Within r²SCAN+rVV10, monoclinic AcSnN (space group P21/c) is found to have a mean atomic volume of 24.5 Å³/atom.
monoclinic Li5YO4 (space group C2/m) was studied in r²SCANh, where its theoretical smallest direct band-gap energy Eg,dir equals 6.06 eV, its mass density equals 3.24 g/cc and its energy relative to the most stable decomposition products equals 43 meV per atom.
tetragonal Ti2OI2 (space group I4/mmm) was studied in r²SCAN+rVV10, where its mass density equals 5.09 g/cc, its energy relative to the most stable decomposition products equals 167 meV per atom, its cohesive energy of the solid equals 4.65 eV per atom and its D(EF) equals 0.28 per eV per atom.
tetragonal MgS3 (space group P-421m) was studied in r2SCAN, where its E_f equals -0.63 eV per atom.
Within HSE06, orthorhombic BeCr3O6 (space group Pmn21) is found to have a total magnetic moment per atom of 0.80 μ_B/atom.
tetragonal AgGaTe2 (space group P41212) was studied in r2SCAN, where its mean atomic volume equals 32.4 Å³/atom. As measured, AgGaTe2 (I-42d) has a volume of 29.51 Å³/atom (diffraction).
SD-Li2PO2N was studied in an optimally tuned hybrid, where its theoretical energy band gap equals 9.16 eV.
Within HSE06, monoclinic PbB6O10 (space group C2/c) is found to have a mean atomic volume of 11.8 Å³/atom.
monoclinic Sc5Ga3 (space group C2/m) was studied in r2SCAN, where its mass density equals 4.31 g/cc, its energy relative to the most stable decomposition products equals 9 meV per atom, its cohesive energy of the solid equals 4.18 eV per atom and its D(EF) equals 0.79 per eV per atom.
Ag2Se (space group P212121) was studied in HSEsol, where its mass density equals 8.42 g/cc and its energy relative to the most stable decomposition products equals -45 meV per atom. In the lab, Ag2Se (P212121) shows a density of 8.2 g/cm³ (orthorhombic).
Within r²SCAN+rVV10, orthorhombic ordered Mg0.75Cd0.25S (space group Pmmm) is found to have a mean atomic volume of 18.2 Å³/atom.
monoclinic FeNbI6 (space group Cm) was studied in r²SCAN+U, where its mass density equals 4.87 g/cc and its energy relative to the most stable decomposition products equals 61 meV per atom.
tetragonal Rh2Ga2Ge (space group P-4c2) was studied in PBE, where its mass density equals 8.78 g/cc, its energy relative to the most stable decomposition products equals 12 meV per atom, its cohesive energy of the solid equals 4.62 eV per atom and its D(EF) equals 0.17 per eV per atom.
Within r2SCAN, GdIrSn (space group P-62m) is found to have a total magnetic moment per atom of 2.43 μ_B/atom.
monoclinic BaCuSeI (space group Cc) was studied in r²SCAN+rVV10, where its total magnetic moment per atom equals 0.00 μ_B/atom.
ZrNiAl-type YPdAl was studied in PBE, where its theoretical energy band gap equals 0.00 eV.
Within r²SCAN+rVV10, monoclinic K2CuPtCl6 (space group P21) is found to have a mass density of 3.66 g/cc, an energy relative to the most stable decomposition products of 59 meV per atom and a cohesive energy of the solid of 3.34 eV per atom.
cubic LuOs2 (space group Fd-3m) was studied in PBE, where its total magnetic moment per atom equals 0.00 μ_B/atom.
Within the learned potential PET-OMATPES, at its own relaxed structure and not DFT's, tetragonal TlFe4S4 (space group I4/mmm) is found to have a MLIP equilibrium volume V0 of 16.91 Å³/atom, an energy of formation from structural optimisation using only a machine-learning force field of -0.369 eV per atom and an energy relative to competing phases after MLIP-only relaxation of 67 meV per atom.
Within r²SCAN+rVV10, SrCr(BO3)2 (space group R-3) is found to have a G of 54 GPa and an E of 143 GPa.
Within HSE06, KTaN2 (space group I-42d) is found to have a theoretical smallest direct band-gap energy Eg,dir of 3.68 eV. In experiments on KTaN2 (Pbca), the band gap is 2.5 eV (powder, diffuse reflectance).
Lu2TeI2 (space group P-3m1) was studied in r²SCAN+rVV10, where its E_f equals -1.29 eV per atom.
Within r2SCAN, BaNiS2 (space group I212121) is found to have a highest magnetic moment on any atom of 1.20 μ_B, a magnetisation μ0M of 0.00 T and a lowest energy among non-FM spin configurations, referenced to FM of -33 meV per magnetic atom.
hexagonal Re7Os2B3 (space group P-6m2) was studied in r2SCAN, where its total magnetic moment per atom equals 0.00 μ_B/atom.